First-principles data

[vdW-DF3-opt2] almandine (Fe3Al2Si3O12): a = 11.536 Å; vs measured: a = 11.526 Å (almandine)
[vdW-DF3-opt2] Th3N4 [R-3m]: E_f = -1.79 eV per atom; vs measured: formation enthalpy = -1290 kJ/mol (298 K, direct measurement of the heat of formation)